Relaxed structures from a DFT study of interstitial Pd in LiNbO3 (R3c)

They can include metastable forms and reference structures, such as a clean host or a free molecule. Learned potentials proposed many of the starting structures, and made any amorphous part.

A periodic cell (Li38Nb38O114Pd, charge +6, atomic moments summing to 1.7 μB), relaxed in r2SCAN:
191
Lattice="7.7065 10.3818 4.6279 12.8441 -1.4831 -4.6279 -5.1376 11.8649 -4.6279" pbc="T T T"
O 8.39 9.006 -7.732
O 6.182 10.67 -7.67
O 8.591 11.866 -7.642
Li 10.332 8.897 -6.959
Li 5.107 8.876 -6.928
Pd 7.709 13.355 -6.732
Nb 10.241 5.978 -6.271
Nb 7.766 10.188 -6.322
Li 5.12 11.773 -6.328
Nb 10.396 14.97 -6.315
Nb 2.57 10.356 -6.241
O 6.999 11.977 -5.471
O 9.209 13.468 -5.456
O 6.861 14.616 -5.464
O 12.149 2.994 -5.352
O 9.279 4.591 -5.366
O 4.47 7.505 -5.356
O 9.574 7.507 -5.376
O 11.834 9.029 -5.357
O 4.31 10.277 -5.377
O 9.382 10.255 -5.37
O 1.944 11.944 -5.385
O 12.189 11.943 -5.37
O 4.282 13.375 -5.392
O 11.853 17.879 -5.377
O 6.824 5.761 -5.347
O 11.929 5.756 -5.322
O 1.619 9.031 -5.324
O 6.725 9.021 -5.349
O -0.865 10.213 -5.35
O 11.942 14.657 -5.337
O 9.588 16.362 -5.346
Li 10.267 3.038 -4.764
Li 7.707 16.343 -4.65
Li 2.572 7.392 -4.604
Li 7.707 7.427 -4.58
Li 12.841 7.457 -4.617
Li 0.099 11.807 -4.635
Li 10.311 11.861 -4.644
Li 12.846 16.3 -4.576
Li 5.097 11.886 -4.225
Nb -2.343 13.361 -4.084
Nb 7.714 4.524 -4.003
Nb 12.808 4.525 -4.003
Nb 15.369 17.727 -4.001
Nb 0.009 8.903 -3.9
Nb 5.112 8.911 -3.89
Nb 10.295 8.905 -3.915
Nb 2.568 13.33 -3.925
Nb 12.845 13.342 -3.904
Nb 10.268 17.804 -3.908
Nb 7.713 13.363 -3.801
O 5.846 1.56 -3.056
O 8.726 3.053 -3.078
O 0.912 13.166 -3.057
O 11.153 13.162 -3.07
O 3.256 14.893 -3.051
O 6.162 16.424 -3.066
O 10.977 19.355 -3.055
O 8.771 -0.15 -3.016
O 11.157 1.47 -3.045
O 13.772 2.99 -3.041
O 3.594 3.096 -3.044
O 11.174 4.186 -3.047
O 6.054 4.296 -3.048
O 3.242 6.001 -3.04
O 8.412 5.974 -3.039
O 13.513 5.952 -3.016
O 0.988 7.54 -3.019
O 11.273 7.541 -3.044
O 6.137 7.564 -3.044
O -1.672 8.732 -3.029
O 3.456 8.732 -3.019
O 8.601 8.704 -3.041
O 13.725 8.697 -3.024
O 10.961 10.441 -3.046
O 16.102 10.427 -3.031
O 0.685 10.463 -3.043
O 5.816 10.469 -3.035
O -1.591 11.998 -3.032
O 3.57 12.008 -3.011
O 8.693 11.968 -3.048
O 13.84 11.978 -3.018
O 6.028 13.185 -3.014
O 16.314 13.17 -3.044
O -1.9 14.876 -3.033
O 8.425 14.896 -3.037
O 13.52 14.895 -3.04
O 0.98 16.424 -3.049
O 11.29 16.447 -3.033
O 16.404 16.457 -3.04
O 3.477 17.611 -3.041
O 8.613 17.633 -3.029
O 13.752 17.644 -3.037
Li 7.703 1.422 -2.372
Li -0.004 5.926 -2.369
Li 5.124 5.986 -2.365
Li 15.409 14.818 -2.351
Li 10.304 5.977 -2.292
Li 15.383 5.983 -2.315
Li 2.565 10.394 -2.295
Li 7.7 10.372 -2.304
Li 12.836 10.363 -2.308
Li 0.035 14.793 -2.269
Li 5.151 14.85 -2.3
Li 10.298 14.833 -2.29
Li 7.722 19.302 -2.293
Nb 5.253 3.021 -1.699
Nb 10.099 3.049 -1.673
Nb 0.039 2.981 -1.637
Nb 2.554 7.417 -1.59
Nb 12.832 7.421 -1.589
Nb 7.739 7.452 -1.611
Nb 0.015 11.86 -1.587
Nb 10.292 11.858 -1.594
Nb 15.373 11.872 -1.641
Nb 2.608 16.275 -1.622
Nb 7.714 16.339 -1.58
Nb 12.814 16.33 -1.609
Nb 5.16 20.778 -1.581
Nb 5.137 11.857 -1.527
O 1.705 2.784 -0.751
O 6.886 2.799 -0.766
O 17.216 8.871 -0.786
O 19.594 10.451 -0.791
O 1.886 0.079 -0.69
O 4.237 1.596 -0.737
O 4.457 4.477 -0.735
O 9.563 4.495 -0.689
O 1.562 6.027 -0.697
O 6.706 6.042 -0.743
O 11.815 6.046 -0.746
O 4.234 7.224 -0.733
O 9.38 7.225 -0.71
O 14.515 7.199 -0.73
O 1.873 8.948 -0.713
O 7.032 8.952 -0.724
O 12.175 8.955 -0.697
O 4.141 10.494 -0.699
O 9.292 10.499 -0.735
O 14.462 10.503 -0.713
O 1.676 11.683 -0.706
O 6.822 11.69 -0.702
O 11.974 11.673 -0.73
O 17.139 11.735 -0.739
O 4.46 13.415 -0.705
O 9.616 13.403 -0.731
O 14.746 13.399 -0.726
O 1.576 14.969 -0.721
O 6.718 14.973 -0.731
O 11.868 14.966 -0.717
O 4.253 16.148 -0.725
O 9.392 16.131 -0.725
O 1.89 17.862 -0.733
O 7.041 17.881 -0.716
O 4.159 19.421 -0.72
O 1.659 20.587 -0.735
Li 2.566 4.439 -0.074
Li 5.136 8.899 -0.059
Li 15.317 8.833 -0.007
Li 10.276 8.91 0.017
Li 12.842 13.34 -0.035
Li 2.586 13.356 -0.018
Li 7.715 13.353 0.006
Li 5.167 17.812 -0.007
Li 7.718 4.469 0.06
Nb 17.884 10.241 0.303
Nb 5.195 5.863 0.596
Nb 2.556 10.371 0.727
Nb 7.737 10.375 0.719
Nb 12.843 10.391 0.709
Nb 5.153 14.848 0.72
Nb 10.29 14.834 0.711
Nb 10.313 5.964 0.751
O 3.429 5.746 1.543
O 5.848 7.427 1.559
O 10.99 7.486 1.616
O 3.567 8.994 1.57
O 8.74 9.022 1.594
O 13.904 9.053 1.584
O 6.048 10.17 1.579
O 11.198 10.22 1.614
O 8.409 11.923 1.573
O 6.157 13.481 1.568
O 8.606 14.645 1.589
O 5.822 16.395 1.598
Li 5.182 11.859 1.99
Li 10.284 11.896 2.213
Li 7.783 7.4 2.269
Nb 5.177 8.727 2.896
Li 7.714 10.334 4.489

A periodic cell (Li38Nb38O114Pd, charge +5, atomic moments summing to 0.9 μB), relaxed in r2SCAN:
191
Lattice="7.7065 10.3818 4.6279 12.8441 -1.4831 -4.6279 -5.1376 11.8649 -4.6279" pbc="T T T"
O 8.402 8.999 -7.741
O 6.159 10.594 -7.679
O 8.579 11.87 -7.66
Li 5.115 8.895 -6.966
Li 10.324 8.897 -6.966
Pd 7.692 13.337 -6.746
Nb 10.258 5.967 -6.264
Nb 7.739 10.181 -6.336
Li 5.136 11.834 -6.315
Nb 10.382 14.968 -6.318
Nb 2.571 10.365 -6.243
O 6.977 11.964 -5.478
O 9.211 13.47 -5.465
O 6.858 14.605 -5.475
O 12.16 3.022 -5.374
O 9.291 4.579 -5.365
O 6.824 5.763 -5.362
O 4.467 7.509 -5.368
O 9.576 7.501 -5.382
O 6.726 9.002 -5.35
O 11.829 9.037 -5.37
O -0.871 10.212 -5.362
O 4.312 10.292 -5.381
O 9.367 10.257 -5.387
O 1.929 11.943 -5.383
O 12.182 11.947 -5.376
O 4.236 13.388 -5.366
O 9.584 16.374 -5.355
O 11.852 17.897 -5.377
O 11.938 5.769 -5.342
O 1.614 9.031 -5.334
O 11.932 14.664 -5.345
Li 10.294 2.992 -4.707
Li 10.303 11.864 -4.655
Li 7.702 16.339 -4.657
Li 2.568 7.399 -4.612
Li 7.71 7.421 -4.586
Li 12.842 7.46 -4.629
Li 0.085 11.814 -4.642
Li 12.843 16.308 -4.592
Nb 10.232 -0.107 -4.229
Li 5.087 11.885 -4.223
Nb -2.348 13.374 -4.089
Nb 7.714 4.523 -4.014
Nb 12.792 4.518 -3.978
Nb 15.382 17.725 -4
Nb 0.004 8.908 -3.91
Nb 5.108 8.913 -3.899
Nb 10.29 8.91 -3.93
Nb 2.564 13.336 -3.928
Nb 12.846 13.341 -3.909
Nb 10.264 17.813 -3.916
Nb 7.71 13.359 -3.819
O 5.837 1.562 -3.066
O 13.763 3.004 -3.055
O 3.59 3.102 -3.057
O 8.709 3.055 -3.082
O 6.052 4.299 -3.06
O 3.242 6.007 -3.054
O 11.269 7.553 -3.051
O 8.598 8.707 -3.052
O 10.956 10.448 -3.061
O 0.678 10.466 -3.052
O 8.69 11.969 -3.058
O 0.897 13.169 -3.065
O 11.151 13.168 -3.076
O 16.314 13.173 -3.054
O 3.248 14.898 -3.055
O 8.418 14.896 -3.051
O 13.518 14.901 -3.052
O 0.976 16.436 -3.053
O 6.16 16.424 -3.068
O 3.471 17.612 -3.056
O 10.972 19.357 -3.057
O 8.741 -0.156 -3.018
O 11.057 1.482 -3.024
O 11.162 4.253 -3.048
O 8.405 5.978 -3.05
O 13.52 5.968 -3.026
O 0.988 7.544 -3.033
O 6.132 7.565 -3.05
O -1.674 8.73 -3.04
O 3.452 8.74 -3.037
O 13.723 8.71 -3.036
O 16.1 10.435 -3.042
O 5.811 10.469 -3.038
O -1.601 12.004 -3.042
O 3.563 12.013 -3.007
O 13.84 11.986 -3.032
O 6.026 13.183 -3.023
O -1.897 14.883 -3.041
O 11.285 16.453 -3.042
O 16.403 16.45 -3.045
O 8.607 17.637 -3.036
O 13.753 17.642 -3.049
Li 7.682 1.425 -2.368
Li -0.005 5.933 -2.359
Li 5.121 5.987 -2.361
Li 15.405 14.816 -2.358
Li 10.299 5.975 -2.294
Li 15.391 5.987 -2.329
Li 2.558 10.395 -2.299
Li 7.7 10.375 -2.31
Li 12.838 10.375 -2.315
Li 0.027 14.805 -2.279
Li 5.145 14.848 -2.305
Li 10.294 14.837 -2.312
Li 7.714 19.305 -2.3
Nb 5.242 3.035 -1.702
Nb 10.105 3.01 -1.698
Nb 0.039 3.003 -1.64
Nb 2.548 7.418 -1.594
Nb 12.838 7.425 -1.599
Nb 7.731 7.456 -1.619
Nb 0.012 11.87 -1.601
Nb 10.291 11.862 -1.605
Nb 15.398 11.871 -1.634
Nb 2.602 16.282 -1.627
Nb 7.71 16.338 -1.591
Nb 12.815 16.336 -1.623
Nb 5.152 20.78 -1.596
Nb 5.136 11.859 -1.53
O 4.229 1.6 -0.75
O 1.711 2.799 -0.761
O 6.871 2.803 -0.768
O 17.263 8.915 -0.784
O 19.611 10.474 -0.777
O 1.668 20.58 -0.753
O 1.884 0.08 -0.701
O 4.456 4.488 -0.743
O 9.592 4.478 -0.704
O 1.567 6.046 -0.707
O 6.705 6.049 -0.747
O 11.825 6.056 -0.746
O 4.235 7.231 -0.744
O 9.379 7.22 -0.727
O 14.519 7.22 -0.734
O 1.875 8.961 -0.725
O 7.033 8.956 -0.732
O 12.17 8.959 -0.709
O 4.141 10.495 -0.706
O 9.291 10.502 -0.745
O 14.453 10.508 -0.723
O 1.67 11.691 -0.716
O 6.827 11.696 -0.716
O 11.969 11.68 -0.74
O 17.131 11.726 -0.75
O 4.458 13.421 -0.717
O 9.612 13.408 -0.744
O 14.74 13.406 -0.741
O 1.569 14.975 -0.732
O 6.72 14.972 -0.734
O 11.868 14.97 -0.731
O 4.252 16.149 -0.734
O 9.394 16.138 -0.743
O 1.891 17.865 -0.743
O 7.038 17.879 -0.725
O 4.161 19.417 -0.73
Li 2.563 4.458 -0.075
Li 7.724 4.47 0.039
Li 5.133 8.903 -0.038
Li 10.271 8.906 0.006
Li 15.357 8.864 -0.009
Li 12.844 13.342 -0.04
Li 2.583 13.358 -0.003
Li 7.72 13.361 -0.009
Li 5.165 17.807 -0.01
Nb 5.193 5.894 0.61
Nb 10.305 5.954 0.733
Nb 2.555 10.378 0.719
Nb 7.735 10.388 0.713
Nb 12.846 10.39 0.699
Nb 5.153 14.844 0.715
Nb 10.29 14.842 0.696
O 3.427 5.751 1.538
O 5.83 7.45 1.557
O 10.98 7.482 1.601
O 3.56 9.008 1.571
O 8.735 9.025 1.582
O 13.894 9.053 1.581
O 6.048 10.185 1.571
O 11.195 10.218 1.603
O 8.413 11.931 1.565
O 6.152 13.478 1.569
O 8.606 14.658 1.57
O 5.821 16.397 1.582
Li 5.172 11.863 2.109
Li 10.287 11.898 2.213
Li 7.763 7.411 2.263
Nb 5.167 8.781 2.926
Li 7.71 10.331 4.487

A periodic cell (Li16Nb16O48Pd, charge +4), relaxed in r2SCAN with forces of up to 0.28 eV/Å left:
81
Lattice="-5.1376 -8.8986 0 -10.2753 0 0 -5.1376 -2.9662 -9.2559" pbc="T T T"
Nb -12.723 -10.377 -8.638
Nb -18.017 -10.329 -8.642
Nb -10.276 -6.052 -8.638
Nb -15.38 -5.955 -8.46
O -9.467 -4.439 -7.754
O -11.894 -2.941 -7.751
O -9.379 -10.595 -7.7
O -14.521 -10.482 -7.748
O -12.12 -8.839 -7.696
O -9.242 -7.336 -7.694
O -11.871 -6.109 -7.657
O -6.742 -2.831 -7.652
O -17.274 -8.926 -7.648
O -14.361 -7.308 -7.632
O -6.794 -6.178 -7.639
O -14.732 -4.393 -7.632
Li -15.389 -8.831 -7.005
Li -12.895 -4.52 -6.995
Li -7.596 -4.521 -7.01
Li -10.247 -8.921 -6.923
Nb -10.247 -2.987 -6.807
Nb -12.773 -7.499 -6.258
Nb -7.752 -7.446 -6.254
Nb -5.08 -2.917 -6.259
O -10.944 -10.325 -5.369
O -8.693 -8.823 -5.371
O -16.281 -7.678 -5.38
O -11.122 -7.621 -5.362
O -13.446 -5.867 -5.39
O -6.158 -4.322 -5.393
O -16.061 -10.476 -5.322
O -13.8 -8.794 -5.34
O -8.362 -5.92 -5.336
O -11.135 -4.282 -5.329
O -13.724 -3.163 -5.34
O -8.685 -3.119 -5.325
Li -15.396 -5.959 -4.802
Li -12.79 -10.37 -4.663
Li -10.229 -5.99 -4.658
Li -12.855 -1.5 -4.662
Pd -10.248 -2.997 -4.125
Nb -15.428 -8.799 -3.978
Nb -12.906 -4.576 -3.979
Nb -7.544 -4.491 -3.986
Nb -10.246 -8.92 -3.926
O -11.937 -9.148 -3.062
O -9.599 -7.358 -3.052
O -4.257 -4.633 -3.051
O -9.4 -4.529 -3.098
O -11.992 -2.963 -3.09
O -9.362 -1.495 -3.08
O -4.085 -1.374 -3.054
O -6.764 -9.101 -3.047
O -14.668 -7.366 -3.041
O -6.684 -5.871 -3.047
O -11.846 -5.814 -3.039
O -7.006 -2.961 -3.035
Li -12.776 -7.49 -2.369
Li -7.734 -7.451 -2.365
Li -5.091 -2.934 -2.358
Li -10.252 -2.952 -1.797
Nb -5.114 -5.956 -1.643
Nb -10.268 -5.936 -1.613
Nb -7.677 -1.522 -1.61
Nb -2.529 -1.492 -1.612
O -13.514 -8.856 -0.801
O -8.34 -8.851 -0.751
O -11.264 -7.297 -0.751
O -8.566 -6.126 -0.795
O -3.534 -2.881 -0.801
O -6.074 -7.332 -0.733
O -13.719 -6.098 -0.726
O -10.904 -4.409 -0.683
O -5.82 -4.432 -0.736
O -8.687 -2.842 -0.679
O -11.163 -1.702 -0.673
O -6.007 -1.707 -0.747
Li -10.247 -8.919 -0.53
Li -7.746 -4.465 -0.035
Li -12.783 -4.404 -0.031
Li -10.219 -0.079 -0.033

A periodic cell (Li16Nb16O48Pd), relaxed in r2SCAN with forces of up to 0.25 eV/Å left:
81
Lattice="-5.1376 -8.8986 0 -10.2753 0 0 -5.1376 -2.9662 -9.2559" pbc="T T T"
Li -15.434 -11.822 -9.205
Li -12.929 -7.385 -9.245
Nb -17.98 -10.321 -8.804
Nb -12.801 -10.365 -8.575
Nb -10.349 -5.874 -8.565
Nb -15.441 -5.928 -8.522
Pd -10.33 -9.08 -7.982
O -9.23 -10.832 -7.682
O -17.395 -8.886 -7.652
O -12.392 -8.695 -7.714
O -9.258 -7.166 -7.68
O -6.854 -6.128 -7.659
O -9.636 -4.362 -7.667
O -6.723 -2.877 -7.661
O -11.841 -2.735 -7.678
O -14.478 -10.546 -7.632
O -14.5 -7.285 -7.627
O -12.001 -6.075 -7.649
O -14.747 -4.447 -7.614
Li -15.425 -8.896 -6.96
Li -7.745 -4.453 -6.952
Li -12.854 -4.386 -6.957
Li -17.999 -10.405 -6.277
Nb -10.293 -2.932 -6.269
Nb -12.886 -7.372 -6.198
Nb -7.76 -7.402 -6.223
Nb -5.209 -2.952 -6.218
O -16.224 -10.31 -5.372
O -6.155 -4.351 -5.35
O -11.31 -4.283 -5.376
O -11.03 -10.364 -5.288
O -8.638 -8.871 -5.331
O -13.885 -8.759 -5.344
O -16.358 -7.579 -5.349
O -11.228 -7.551 -5.301
O -8.441 -5.878 -5.331
O -13.587 -5.822 -5.348
O -8.625 -3.137 -5.35
O -13.748 -3.03 -5.336
Li -12.904 -10.354 -4.621
Li -10.336 -5.886 -4.631
Li -5.17 -5.923 -4.585
Li -2.616 -1.472 -4.194
Nb -10.301 -8.879 -3.959
Nb -15.458 -8.877 -3.927
Nb -12.884 -4.418 -3.925
Nb -7.724 -4.427 -3.932
O -11.97 -9.07 -3.056
O -14.789 -7.346 -3.056
O -9.598 -7.349 -3.074
O -11.854 -5.773 -3.082
O -9.324 -1.362 -3.07
O -6.846 -9.094 -3.011
O -6.733 -5.773 -3.028
O -9.408 -4.603 -3.042
O -4.28 -4.62 -3.048
O -12.212 -2.892 -2.996
O -7.05 -2.892 -3.037
O -4.179 -1.326 -2.996
Li -12.878 -7.375 -2.483
Li -7.716 -7.405 -2.34
Li -5.148 -2.956 -2.323
Li -10.328 -2.938 -2.295
Nb -10.265 -5.896 -1.65
Nb -5.189 -5.917 -1.558
Nb -7.741 -1.485 -1.644
Nb -2.619 -1.453 -1.535
O -6.208 -7.406 -0.889
O -13.636 -6.049 -0.929
O -13.599 -8.822 -0.812
O -11.24 -7.326 -0.791
O -8.612 -6.109 -0.755
O -5.902 -4.327 -0.779
O -8.453 -8.83 -0.671
O -10.982 -4.411 -0.722
O -8.744 -2.823 -0.734
O -3.619 -2.838 -0.724
O -11.21 -1.659 -0.692
O -6.089 -1.611 -0.71
Li -2.58 -4.372 -0.004
Li -10.286 -0.059 -0.011

A periodic cell (Li16Nb16O48Pd, charge +1, atomic moments summing to 1 μB), relaxed in r2SCAN with forces of up to 0.20 eV/Å left:
81
Lattice="-5.1376 -8.8986 0 -10.2753 0 0 -5.1376 -2.9662 -9.2559" pbc="T T T"
Li -7.706 -7.351 -9.245
Li -15.414 -3.033 -9.23
Li -10.313 -2.963 -9.244
Nb -17.936 -10.34 -8.813
Nb -12.926 -10.388 -8.56
Nb -15.452 -5.929 -8.521
Nb -10.348 -5.854 -8.549
Pd -10.3 -9.069 -8.171
O -17.403 -8.882 -7.668
O -12.405 -8.723 -7.729
O -11.994 -6.082 -7.653
O -6.872 -6.136 -7.667
O -9.62 -4.355 -7.662
O -11.844 -2.752 -7.681
O -9.206 -10.761 -7.643
O -14.553 -10.521 -7.625
O -14.506 -7.271 -7.62
O -9.317 -7.226 -7.639
O -14.774 -4.412 -7.637
O -6.737 -2.801 -7.634
Li -12.881 -4.401 -6.979
Li -15.466 -8.856 -6.933
Li -7.729 -4.45 -6.938
Li -18.016 -10.4 -6.28
Nb -12.885 -7.396 -6.204
Nb -7.773 -7.406 -6.221
Nb -5.197 -2.956 -6.207
Nb -10.31 -2.943 -6.234
O -16.36 -7.602 -5.361
O -13.577 -5.833 -5.354
O -6.166 -4.353 -5.353
O -11.311 -4.31 -5.371
O -11.016 -10.363 -5.302
O -16.242 -10.327 -5.347
O -8.634 -8.874 -5.322
O -13.893 -8.768 -5.342
O -11.231 -7.567 -5.307
O -8.44 -5.875 -5.336
O -8.64 -3.132 -5.343
O -13.735 -3.039 -5.342
Li -12.892 -10.355 -4.619
Li -10.328 -5.917 -4.638
Li -5.168 -5.941 -4.648
Li -2.623 -1.455 -4.192
Nb -10.3 -8.881 -3.962
Nb -15.464 -8.881 -3.923
Nb -12.864 -4.42 -3.944
Nb -7.718 -4.441 -3.93
O -11.966 -9.09 -3.054
O -14.79 -7.34 -3.065
O -9.612 -7.344 -3.088
O -11.859 -5.774 -3.081
O -4.289 -4.59 -3.079
O -9.326 -1.36 -3.061
O -6.838 -9.068 -2.979
O -6.739 -5.801 -3.019
O -9.409 -4.606 -3.047
O -12.211 -2.891 -2.993
O -7.055 -2.907 -3.033
O -4.173 -1.324 -2.986
Li -12.869 -7.394 -2.496
Li -7.743 -7.401 -2.325
Li -10.318 -2.94 -2.289
Li -5.16 -2.925 -2.325
Nb -10.266 -5.887 -1.665
Nb -5.126 -5.864 -1.652
Nb -7.752 -1.491 -1.644
Nb -2.613 -1.475 -1.54
O -13.602 -6.048 -0.96
O -13.592 -8.824 -0.798
O -11.22 -7.338 -0.795
O -8.605 -6.124 -0.779
O -5.865 -4.332 -0.776
O -8.435 -8.812 -0.685
O -10.972 -4.408 -0.723
O -8.747 -2.825 -0.727
O -3.604 -2.838 -0.691
O -11.211 -1.652 -0.69
O -6.089 -1.636 -0.704
O -6.072 -7.281 -0.65
Li -7.783 -4.432 -0.001

A periodic cell (Li16Nb16O48Pd, charge +6, atomic moments summing to 1.7 μB), relaxed in r2SCAN with forces of up to 0.45 eV/Å left:
81
Lattice="-5.1376 -8.8986 0 -10.2753 0 0 -5.1376 -2.9662 -9.2559" pbc="T T T"
Pd -15.409 -8.901 -8.731
Nb -18.111 -10.499 -8.63
Nb -12.672 -10.456 -8.648
Nb -15.431 -5.757 -8.647
Nb -10.267 -5.94 -8.517
O -9.42 -10.534 -7.652
O -14.575 -10.367 -7.687
O -17.09 -8.897 -7.686
O -12.266 -8.869 -7.659
O -14.56 -7.449 -7.688
O -6.742 -6.202 -7.668
O -14.677 -4.372 -7.652
O -6.703 -2.897 -7.651
O -11.808 -2.764 -7.659
O -9.226 -7.282 -7.638
O -11.956 -6.182 -7.648
O -9.626 -4.362 -7.644
Li -10.249 -8.847 -6.961
Li -12.8 -4.514 -6.967
Li -7.764 -4.459 -6.964
Li -15.418 -8.92 -6.369
Nb -12.83 -7.442 -6.179
Nb -7.69 -7.41 -6.186
Nb -10.293 -2.981 -6.178
Nb -5.124 -2.975 -6.244
O -8.689 -8.811 -5.401
O -13.544 -5.876 -5.402
O -8.572 -3.148 -5.406
O -10.984 -10.351 -5.34
O -16.052 -10.347 -5.252
O -13.847 -8.763 -5.265
O -16.318 -7.636 -5.256
O -11.16 -7.641 -5.348
O -8.35 -5.867 -5.344
O -6.085 -4.356 -5.341
O -11.289 -4.335 -5.348
O -13.726 -3.118 -5.337
Li -10.268 -5.953 -5.224
Li -12.912 -10.394 -4.672
Li -17.934 -10.328 -4.655
Li -15.372 -6.007 -4.657
Nb -10.308 -9.018 -3.992
Nb -12.907 -4.375 -3.986
Nb -7.585 -4.435 -3.995
Nb -15.402 -8.906 -3.785
O -9.474 -7.404 -3.108
O -11.921 -5.896 -3.105
O -9.393 -4.524 -3.106
O -11.882 -9.063 -2.979
O -6.814 -9.129 -2.961
O -14.748 -7.346 -2.952
O -6.749 -5.772 -2.984
O -4.263 -4.64 -3.039
O -12.17 -2.982 -2.98
O -6.992 -2.89 -3.043
O -9.243 -1.358 -2.95
O -4.133 -1.401 -3.035
Li -12.9 -7.481 -2.39
Li -7.603 -7.459 -2.427
Li -10.286 -2.886 -2.405
Li -5.129 -2.978 -2.263
Nb -10.253 -5.941 -2.219
Nb -5.076 -5.846 -1.619
Nb -7.642 -1.586 -1.63
Nb -2.679 -1.496 -1.627
O -8.417 -8.866 -0.661
O -13.461 -8.833 -0.724
O -6.163 -7.267 -0.733
O -11.157 -7.193 -0.673
O -13.721 -6.096 -0.67
O -8.733 -6.09 -0.676
O -10.909 -4.537 -0.675
O -5.812 -4.381 -0.7
O -8.676 -2.874 -0.674
O -3.576 -2.867 -0.702
O -11.181 -1.716 -0.726
O -6.013 -1.691 -0.695
Li -15.404 -8.907 -0.227
Li -7.63 -4.461 -0.014
Li -2.6 -4.411 -0.019
Li -5.165 -0.067 -0.015
